Computed values

r²SCAN run on Ti2VIr in P42/mmc finished: largest sphere-integrated spin magnetic moment = 0.29 Bohr magnetons, avg. spin splitting (VBM − 1 eV to VBM) = 0.058 eV, average spin splitting in the lowest 1 eV of unoccupied states = 0.097 eV, E(best non-AM order) − E(best AM order) = 1.1 meV per magnetic atom
r²SCAN run on Sc2ZrSnC in P4/mmm finished: shear modulus of elasticity = 86.4 GPa, Young's modulus of elasticity = 209 GPa, lateral contraction ratio ν = 0.21, ρ = 5.57 g cm⁻³, bulk modulus = 119 GPa, universal anisotropy = 0.08
r²SCAN run on Ti6NS2 in C2/m finished: unscreened Drude plasma energy = 2.58 eV, smallest eigenvalue of the unscreened plasma frequency tensor = 2.23 eV, lowest volume plasmon energy Ep = 20.27 eV, localized surface plasmon resonance quality factor −ε1/ε2 at 633 nm = 0.04, solar absorptivity of the opaque material = 41 %, visible light transmission (VLT) through a 10 nm film = 21 %
r²SCAN run on LaPdGa3 in Cmcm finished: elastic constant C11 = 147 GPa, elastic constant C12 = 66.3 GPa, elastic constant C13 = 71.3 GPa, elastic constant C22 = 155 GPa, elastic constant C23 = 62.9 GPa, elastic constant C33 = 139 GPa
r2SCAN shifted to the HSE06 gap run on Eu2H3Cl in P-3m1 finished: calculated absorption onset energy minus bandgap = 0.37 eV, E_onset (direct absorption, α = 10/μm) = 2.24 eV, direct absorption coefficient at 589 nm = 7.8 per μm, ideal solar conversion efficiency of a 0.5 micron thick PV cell without phonon-assisted absorption = 21.4 %
r²SCAN run on Co2Ni13 in P-1 finished: average atomic basin volume of cobalt from Bader analysis = 10.3 Å3, average atomic basin volume of nickel from Bader analysis = 10.6 Å3
r2SCAN+rVV10 run on InBi in Fm-3m finished: V/N = 30.1 A^3/atom; vs expt.: InBi (P4/nmm): volume = 29.88 Å³/atom (diffraction)
r2SCAN+U run on FeSb3(PO4)6 in R3 finished: V/N = 13.1 A^3/atom
r²SCAN run on MnPd2Cu2Au in Pmc21 finished: gold 5d occupation number per atom = 9.7, occupied Au 5d band center relative to the Fermi level = -5.04 eV
r2SCAN+rVV10 run on RbLiReCl6 in P-31c finished: E_hull = 36 meV/atom, cohesive energy Ec = 3.56 eV atom⁻¹, ρ = 3.22 g cm⁻³, DFT+SOC formation energy = -1.515 eV atom⁻¹
r2SCAN+rVV10 run on LiHI3 in P-1 finished: effective electron mass at 3° to the [110] direction = 2.1 mₑ, effective electron mass at 12° to the [1−10] direction = 4.0 mₑ, electron effective mass at 3° from the normal to the ab plane = 36 mₑ
r²SCAN run on Y6Ge2AsS3 in C2/m finished: yttrium 4d occupation number per atom = 2.0, germanium 4s occupation number per atom = 1.3, occupied Ge 4s band center relative to the Fermi level = -8.22 eV, germanium 4p occupation number per atom = 3.2, occupied Ge 4p band center relative to the Fermi level = -1.73 eV, arsenic 4s occupation number per atom = 1.5